Calculated properties

Hf15Sn intermetallic [P-6m2, #187], spin polarisation off | DFT (r2SCAN) | density 13.08 g/cm³ | cohesive energy 6.22 eV/atom | states at Fermi level 0.752 per eV per atom
lithium aluminum molybdenum oxide (LiAlMo2O8) [P-1, #2] | r2SCAN+rVV10 | density 4.01 g/cm³ | energy above competing phases -13 meV/atom | cohesive energy 5.78 eV/atom; vs measured: density 3.9 g/cm³ (single crystal)
KSi2P3 [C2/c], Al on Si's site | the study of a defect (r2SCAN, against HSE06's band edges) | defect's formation energy in mid-gap, under the growth that favours it 0.54 eV
In7SbSe20 [P1, #1] | r2SCAN+rVV10 | volume 28.9 Å³ per atom
barium gadolinium chloride (BaGdCl5) [C2/c, #15] | an estimate of Ce³⁺'s light (PBEsol ΔSCF and a learned potential's force constants) | estimated Stokes shift of Ce³⁺ 0.14 eV | estimated width of each of Ce³⁺'s two emission bands at 300 K 149 meV
KNd(SO4)2 [C2/m, #12] | DFT (r2SCAN) | formation energy -2.26 eV per atom
Li7Mo12S16 [P1], (001) surface | DFT (r2SCAN) | surface energy 0.44 J/m²
YCr(BO3)2 [R-3, #148] | hybrid DFT (HSE06) | calculated least direct gap 5.16 eV | calculated band gap with spin-orbit coupling 5.16 eV
Sc5GaTe4 [I4/m] | r2SCAN+rVV10 | elongation of the equilibrium shape 1 | flatness of the equilibrium shape 1.011 | share of the equilibrium shape on its main form of face 40 % | mean surface energy of the equilibrium shape 0.67 J/m² | formation energy of a 5 nm particle -1.068 eV per atom | sphericity of the equilibrium shape 0.85
PbPt2O4 [P-1] | DFT (r2SCAN) | formation energy -0.86 eV per atom
Hf2SiAs3 [P-4m2, #115] | DFT (r2SCAN) | formation energy -0.81 eV per atom
CuGa3P2Se2 [P-4m2], (001) surface | DFT (r2SCAN) | ionization energy 5.92 eV
Y6CN2 [C2/m], (40-1) surface | r2SCAN+rVV10 | work function 3.14 eV
Bi4Si3O12 [I-43d, #220] | r2SCAN+rVV10 | magnetic moment 0.00 μB per atom
zinc indium aluminum oxide (Zn3InAlO6) [R3m, #160] | a fit to the RPA's screening (on r2SCAN's bands) | inverse range of the screening 1.42 Å⁻¹
MgAu2Ga intermetallic [P63/mmc, #194] | DFT (r2SCAN) | bulk modulus 107 GPa
strontium bismuth iodide (Sr8Bi5I) [I-4, #82] | r2SCAN+rVV10 | volume 37.1 Å³ per atom
Mn4Fe2Ga3 intermetallic [C2/m, #12] | DFT (r2SCAN) | largest atomic moment 3.47 μB | magnetisation 1.79 T | size of the spin polarisation at Fermi level 34 % | lead of parallel spins over the best other order 14 meV per magnetic atom
Ca3Pd3Hg [Cmcm] | DFT (r2SCAN) | formation energy -0.68 eV per atom
Sr7Cu8PdO16 [C2/m] | hybrid DFT (HSE06) | formation energy -1.55 eV per atom
Pd5Sn3 [Cmmm] | DFT (r2SCAN) | formation energy -0.46 eV per atom
potassium vanadium oxide (KV3O7) [Pmmn, #59] | DFT (r2SCAN) | calculated band gap 0.44 eV
BaThCd4 [P6/mmm] | DFT (r2SCAN) | formation energy -0.31 eV per atom
praseodymium silicide (Pr5Si4) [P41212, #92], (110) face | DFT (r2SCAN) | surface energy 1.01 J/m²